cotunnite (lead dichloride) by vdW-DF-cx → unit-cell edge length a 7.527 Å, unit cell dimension b 4.505 Å, lattice parameter c 9.049 Å; vs experiment: a = 7.605 Å (compiled crystal data, on the paper's own axes)
YCd4O(BO3)3 (space group Cm) by RPBE → unit-cell edge length a 8.126 Å, unit cell dimension b 16.187 Å, lattice parameter c 3.564 Å, unit-cell angle β 100.75 deg
Cs2Ag2TiS4 (space group P42/mcm) by DFT (PBE) → unit-cell edge length a 6.096 Å, lattice parameter c 14.008 Å; vs experiment: a = 6.024, c = 13.566 Å (153 K, X-ray diffraction)
ZnSnSb2 (space group I-42d) by r2SCAN+rVV10 → unit-cell edge length a 6.280 Å, lattice parameter c 12.601 Å; vs experiment: a = 6.273, c = 12.546 Å (chalcopyrite, 298 K)
Li2MoO3(TeO3) (space group P21/c) by HSEsol → unit-cell edge length a 5.316 Å, unit cell dimension b 12.954 Å, lattice parameter c 8.353 Å, unit-cell angle β 124.78 deg
hemimorphite (Zn4Si2O7(OH)2·H2O) by vdW-DF2 → unit-cell edge length a 8.600 Å, unit cell dimension b 10.952 Å, lattice parameter c 5.247 Å; vs experiment: a = 8.37, b = 10.722, c = 5.118 Å (orthorhombic hemimorphite, single crystal, single-crystal X-ray diffraction, on the paper's own axes)
Ba2YCu4O8 (space group Cmmm) by BLYP → unit-cell edge length a 3.927 Å, unit cell dimension b 28.203 Å, lattice parameter c 3.925 Å; vs experiment: a = 3.868, b = 27.15, c = 3.834 Å (11 K, diffraction, on the paper's own axes)
Bi2O2Se (space group I4/mmm) by PBE0 → unit-cell edge length a 3.876 Å, lattice parameter c 12.243 Å; vs experiment: a = 3.88, c = 12.16 Å (tetragonal layered)
tetragonal platinous sulfide by optB86b-vdW → unit-cell edge length a 3.495 Å, lattice parameter c 6.137 Å; vs experiment: a = 3.47, c = 6.11 Å (X-ray powder diffraction)
AlB2-type scandium diboride by r2SCAN+D4 → unit-cell edge length a 3.133 Å, lattice parameter c 3.508 Å; vs experiment: a = 3.146, c = 3.517 Å (AlB2 type)
TmAu3 (space group Pmmn) by vdW-DF3-opt2 → unit-cell edge length a 4.963 Å, unit cell dimension b 6.046 Å, lattice parameter c 5.088 Å; vs experiment: a = 5.068, b = 6.03, c = 4.93 Å (diffraction, on the paper's own axes)
spinel mercury chromium selenide by revPBE+D3 (remark: D3 may have made this false) → unit-cell edge length a 10.661 Å; vs experiment: a = 10.737 Å (cubic spinel, 300 K, X-ray diffraction)
alabandite (manganese monosulfide) by hybrid DFT (HSE06) → unit-cell edge length a 5.206 Å; vs experiment: a = 5.224 Å (rock salt, diffraction reference card)
SrMn2As2 (space group P-3m1) by DFT (r2SCAN) → unit-cell edge length a 4.293 Å, lattice parameter c 7.276 Å; vs experiment: a = 4.29, c = 7.24 Å (trigonal, corrugated honeycomb Mn layers, single crystal, 5 K, single-crystal neutron diffraction)
Pb3Bi(PO4)3 (space group Cc) by DFT-LDA → unit-cell edge length a 10.255 Å, unit cell dimension b 14.479 Å, lattice parameter c 8.872 Å, unit-cell angle β 125.25 deg
zinc-blende copper monobromide by revPBE → unit-cell edge length a 5.807 Å; vs experiment: a = 5.691 Å (zincblende)
HoAu2 (space group I4/mmm) by vdW-DF3-opt2 → unit-cell edge length a 3.689 Å, lattice parameter c 8.953 Å; vs experiment: a = 3.676, c = 8.934 Å (CaC2 type)
filled skutterudite CeOs4P12 by vdW-DF-cx → unit-cell edge length a 8.074 Å; vs experiment: a = 8.063 Å (X-ray diffraction)
TlInP2Se6 (space group P-1) by r2SCAN+D4 → unit-cell edge length a 6.487 Å, unit cell dimension b 7.644 Å, lattice parameter c 12.263 Å, lattice angle α 100.79 deg, unit-cell angle β 93.48 deg, lattice angle γ 113.07 deg
ScAlO3 perovskite (space group Pnma) by vdW-DF2 → unit-cell edge length a 5.313 Å, unit cell dimension b 7.398 Å, lattice parameter c 5.030 Å; vs experiment: a = 5.232, b = 7.204, c = 4.937 Å (diffraction, on the paper's own axes)
Ca10Ge16B6O51 (space group Pba2) by LAK → unit-cell edge length a 15.230 Å, unit cell dimension b 26.560 Å, lattice parameter c 4.749 Å
pyrite FeS2 (space group Pa-3) by RPBE → unit-cell edge length a 5.447 Å; vs experiment: a = 5.419 Å (pyrite)
EuGa2Se4 (space group Fddd) by B3LYP → unit-cell edge length a 13.056 Å, unit cell dimension b 21.954 Å, lattice parameter c 22.370 Å; vs experiment: a = 12.736, b = 21.336, c = 21.579 Å (diffraction, on the paper's own axes)
B2 LuIr (space group Pm-3m) by RPBE → unit-cell edge length a 3.387 Å; vs experiment: a = 3.33 Å (CsCl type)
ThOSe (thorium oxide selenide) (space group P4/nmm) by LAK → unit-cell edge length a 4.074 Å, lattice parameter c 7.210 Å; vs experiment: a = 4.038, c = 7.03 Å (PbFCl type)
hexagonal Na3Sb (space group P63/mmc) by rev-vdW-DF2 → unit-cell edge length a 5.332 Å, lattice parameter c 9.475 Å; vs experiment: a = 5.36, c = 9.5 Å (α, hexagonal)
PrPt (space group Pnma) by BEEF-vdW → unit-cell edge length a 7.423 Å, unit cell dimension b 4.697 Å, lattice parameter c 5.814 Å
B1 lutetium(III) nitride by HSE06+D3 → unit-cell edge length a 4.709 Å; vs experiment: a = 4.765 Å (rocksalt)
dolomite CaMg(CO3)2 (space group R-3) by optB88-vdW → unit-cell edge length a 4.832 Å, lattice parameter c 15.916 Å; vs experiment: a = 4.807, c = 16.003 Å (dolomite, natural crystal, Mg site 1% Ca)
indium orthovanadate-III by PBE+D3 → unit-cell edge length a 5.782 Å, unit cell dimension b 8.551 Å, lattice parameter c 6.674 Å; vs experiment: a = 5.758, b = 8.53, c = 6.587 Å (powder X-ray diffraction, on the paper's own axes)
Tl2Hg3S4 (space group C2/c) by DFT (PBE) (remark: it relaxed far from the starting structure) → unit-cell edge length a 12.115 Å, unit cell dimension b 6.765 Å, lattice parameter c 13.791 Å, unit-cell angle β 109.32 deg
L12 TaRh3 (space group Pm-3m) by hybrid DFT (HSE06) → unit-cell edge length a 3.848 Å; vs experiment: a = 3.86 Å